Simulation summary

At the r²SCAN+D4 level, Ga1 In1 S3 (space group P6₃/mmc, hexagonal) shows a calculated band gap of 0.3 eV. Experimentally, Ga1 In1 S3 (P61) has a band gap of 2.73 eV (imaging spectroscopic ellipsometry). At the HSE level, As2 Ga3 P1 (space group C2/m, monoclinic) (C2/m-ordered, unlike-pair fraction 50%) (remark: doubtful: it includes the strain energy of another functional's geometry) shows an energy relative to the C2/m order with 56% unlike pairs of -5.367 meV/atom.